formula	symmetry	case	functional	remark	result	measured
rhombohedral Li₂TaNbO₆	R3̄	-	SCAN	doubtful: it includes the strain energy of another functional's geometry	ΔEf -2.91 eV/atom	-
Sr3Nb2S7	C2/m	at 1.5 GPa	DFT (PBE)	-	electronic density of states near the Fermi level (within about 0.4 eV) 0.265 states/eV per atom	-
trigonal AuCuSn₂	P3̄m1	-	DFT (PBE)	-	unit-cell parameter a 4.309 Å; lattice parameter c 5.335 Å; mass density 9.635 g/cm^3; avg. NN distance rNN 2.719 Å	a = 4.26, c = 5.269 Å (single crystal, X-ray diffraction)
orthorhombic BaSrTi₂O₆	Amm2	-	DFT-LDA	doubtful	hole effective mass (harmonic mean over directions) 1.230 m0	-
trigonal TiMo₂CN₂	P3̄m1	-	DFT (PBE)	-	theoretical band gap Eg 0.00 eV	-
LaMnZn2	P4/mmm	-3% uniaxial strain along [100], other dimensions held	DFT (PBEsol)	-	avg. NN distance rNN 2.718 Å; d_min(La–first shell) 3.101 Å; maximum first-shell bond length around lanthanum 3.585 Å	-
tetragonal CaTl₂Si₂	P4mm	-1% equibiaxial strain in (110)	DFT (PBEsol)	doubtful	electronic density of states near the Fermi level (within about 0.2 eV) 0.241 states/eV per atom	-
trigonal Cd₆Te₅Se	P31m	-	PBE+D3	-	CBM effective mass 0.05 m0	-
triclinic ordered Hf₀.₇₅Zr₀.₂₅O₂	P1	+1.5% biaxial (001) strain at constant perpendicular cell length	DFT (PBEsol)	doubtful	strain-induced change in total energy 7.677 meV per atom	-
SnSi5	C2/m	-3% biaxial strain in the (100) plane	GFN1-xTB (tight binding)	-	strain-induced change in total energy 19.36 meV per atom; average of the two in-plane principal stresses (tension taken as positive) -4.233 GPa	-
WAsBr	-	2D form, in-plane εxx = εyy = +1%	DFT (PBEsol)	without LO-TO splitting	ω_max(Γ) 275 cm-1	-
KGdSeTe	R3m	-	MACE-MPA-0+D3(BJ) (machine-learned potential)	-	wavenumber of the lowest-lying optical phonon at the Brillouin zone centre (negative if imaginary) 92.31 cm-1	-
Al5P2As2Sb	Imm2	-	SevenNet-l3i5+D3(BJ) (machine-learned potential)	-	wavenumber of the lowest-lying optical phonon at the Brillouin zone centre (negative if imaginary) 61.66 cm-1	-
monoclinic In₂Ga₂SbAs₃	Pm	-	PET-OMat-S (machine-learned potential)	-	volume 28.2 A^3/atom	-
rhombohedral W₃CP₂	R32	-	DFT (PBEsol)	-	elastic stiffness c33 553.8 GPa; elastic stiffness c44 198.2 GPa	-
monoclinic GeSi₂	C2/m	-	r2SCAN meta-GGA	-	unit-cell parameter a 16.99 Å; cell length b 3.899 Å; lattice parameter c 7.799 Å; mass density 3.402 g/cm^3; avg. NN distance rNN 2.374 Å; β angle of the conventional unit cell 103.3 degrees	-
trigonal Sn₂Si₆CGe₇	P3m1	-	PET-OMat-S (machine-learned potential)	-	wavenumber of the lowest-lying optical phonon at the Brillouin zone centre (negative if imaginary) 18.11 cm-1	-
tetragonal ordered InP₀.₅Sb₀.₅	P4̄m2	in the In₂PAs lattice	DFT (PBE)	without LO-TO splitting	ω_max(Γ) 309 cm-1	-
Fe6ZnSi	P2/m	-1.6% uniaxial strain along [100]	DFT (PBE)	-	volume 11.7 A^3/atom	-
monoclinic PtSbSe₃	C2/m	-	DFT (PBEsol)	-	electronic density of states near the Fermi level (within about 0.2 eV) 0.433 states/eV per atom	-
WMoGe2Si2	Amm2	-	r2SCAN meta-GGA	doubtful	electronic density of states near the Fermi level (within about 0.2 eV) 0.103 states/eV per atom	-
monoclinic LiYO₂	-	-1.2% equibiaxial strain in (001)	HSE06@PBE	-	theoretical band gap Eg 5.79 eV	-
hexagonal ordered Ta₀.₄Nb₀.₆N	P6̄m2	+1.6% biaxial (0001) strain at constant perpendicular cell length	DFT (PBEsol)	doubtful	electronic density of states near the Fermi level (within about 0.2 eV) 0.085 states/eV per atom	-
trigonal ordered MoS₀.₂₅Se₁.₇₅	P3m1	+1% equibiaxial strain in (0001)	revTPSS	-	theoretical band gap Eg 0.51 eV	-
B3 HfN	-	-	DFT-LDA	doubtful: it includes the strain energy of another functional's geometry	ΔEf -1.83 eV/atom	HfN (Fm-3m): formation enthalpy -368.84 kJ/mol (298 K)
trigonal Co₇GeSi	P3m1	under 6 GPa	DFT (PBE)	-	volume 10.8 A^3/atom	-
ZrGeN2	P4/mmm	-	DFT (PBEsol)	without LO-TO splitting	ω_max(Γ) 457 cm-1	-
orthorhombic Ge₂N₂O	Imm2	-	DFT (PBE)	-	hole effective mass (harmonic mean over directions) 1.361 m0	-
GeSiO4	I-4	+2% uniaxial strain along [001]	DFT (PBEsol)	-	theoretical band gap Eg 4.72 eV	-
In2Ga4Se3S3	-	sheet, +3% uniaxial strain along a shortest lattice vector	DFT (PBEsol)	doubtful	electron affinity (EA) 4.26 eV	-
cubic KF	Fm3̄m	ε_[001] = -2%, uniaxial	DFT (PBEsol)	-	mass density 2.612 g/cm^3; avg. NN distance rNN 2.602 Å; d_min(K–first shell) 2.602 Å; maximum first-shell bond length around potassium 2.664 Å; average transverse strain 0.356 %	unstrained KF (cubic, Fm-3m): density 2.48 g/cm³ (298 K)
Ge4S7Se	P3m1	+2% biaxial strain in the (0001) plane	PBE+D3(BJ)	-	unit-cell parameter a 3.502 Å; lattice parameter c 22.72 Å; mass density 4.086 g/cm^3; avg. NN distance rNN 2.452 Å; d_min(S–first shell) 2.443 Å; maximum first-shell bond length around sulfur 2.448 Å	-